r²SCAN gives MgCd2Zn2O5 (space group P1) (-1% biaxial strain in the (001) plane) an atomic volume of 13.4 A^3/atom. SevenNet-0 (machine-learned potential) gives K$_2$AlF$_6$ (space group P$\bar{3}$m1, #164) (at 5 GPa) an atomic volume of 13.1 A^3/atom. SevenNet-0 (machine-learned potential) gives Pb3In2O5Se (space group P4/mmm) an atomic volume of 18.2 A^3/atom. optB88-vdW gives Ti$_2$GaN (space group R$\bar{3}$m, #166) an atomic volume of 13.1 A^3/atom. MACE-MPA-0 (machine-learned potential) predicts that V5Ga4 (space group I4/mmm) (+2.25% biaxial strain in the (001) plane) has an atomic volume of 14.4 A^3/atom. GGA-PBEsol predicts that PbZn3SSe3 (space group Pmm2) has an atomic volume of 24.7 A^3/atom. r²SCAN predicts that PtTiGeSi (space group P4mm, #99) has an atomic volume of 15.3 A^3/atom. r²SCAN+D3(BJ) predicts that XeF$_2$ (space group I4/mmm, #139) (at 4 GPa) has an atomic volume of 17.7 A^3/atom. Experiment gives Sr3CoZnO6 (R-3c) a volume of 13.04 Å³/atom (295 K, diffraction). r²SCAN predicts that Sr$_3$CoZnO$_6$ (space group R$\bar{3}$c, #167) (spins ferromagnetic) has an atomic volume of 12.9 A^3/atom. MACE-MPA-0 (machine-learned potential) predicts that MnZn3Pt12 (space group Im-3m) has an atomic volume of 15.1 A^3/atom. SevenNet-l3i5 (machine-learned potential) gives Sr2MgRhO6 (space group R-3) an atomic volume of 12.6 A^3/atom. Experiment gives unstrained BaRuO3 (R-3m) a volume of 13.78 Å³/atom (diffraction). GGA-PBEsol predicts that nine-layer rhombohedral BaRuO$_3$ (+0.75% uniaxial strain along [1-100]) has an atomic volume of 13.5 A^3/atom. Measurements on BaSe (Fm-3m) find a volume of 35.94 Å³/atom (diffraction). BEEF-vdW gives BaSe (space group P6$_3$/mmc, #194) an atomic volume of 37.2 A^3/atom. r²SCAN predicts that Nb2V2Si3 (space group C2/m) has an atomic volume of 14.5 A^3/atom. Experiment gives AgBi3S5 (C2/m) a volume of 24.56 Å³/atom (293 K, diffraction). r²SCAN predicts that pavonite (AgBi$_3$S$_5$) has an atomic volume of 25.0 A^3/atom. GGA-PBEsol predicts that ZrNbGa (space group I4/mmm) has an atomic volume of 18.4 A^3/atom. GGA-PBEsol predicts that IrCo6Ni5 (space group Cmmm) (+4.5% uniaxial strain along [001]) (remark: doubtful: it relaxed to a cell whose proportions differ from the given one's by over 8%) has an atomic volume of 11.0 A^3/atom. GGA-PBEsol gives Cr$_4$Mn$_2$CAs (space group P$\bar{3}$m1, #164) an atomic volume of 11.0 A^3/atom. DFT-LDA predicts that RbPbRhF$_6$ (space group F$\bar{4}$3m, #216) (at 4 GPa) has an atomic volume of 12.9 A^3/atom. MS2 gives Ta$_2$Mo$_5$ (space group R$\bar{3}$m, #166) an atomic volume of 16.1 A^3/atom. Stillinger-Weber (force field) predicts that Cd$_5$SeTe$_4$ (space group I$\bar{4}$, #82) has an atomic volume of 32.6 A^3/atom. Experiment gives C14H14N4O4 (P-1) at ambient pressure a volume of 9.93 Å³/atom (298 K, diffraction). PET-MAD-S 1.6+D3(BJ) (machine-learned potential) gives C$_{14}$H$_{14}$N$_4$O$_4$ (space group P$\bar{1}$, #2) (at 4 GPa) an atomic volume of 7.7 A^3/atom. r²SCAN+SOC gives Pt$_6$CuSb (space group P4/mmm, #123) (P4/mmm order with 67% unlike pairs) an atomic volume of 15.4 A^3/atom. MACE-MPA-0 (machine-learned potential) predicts that Ta$_3$PdSi$_3$ (space group C2/m, #12) has an atomic volume of 15.1 A^3/atom.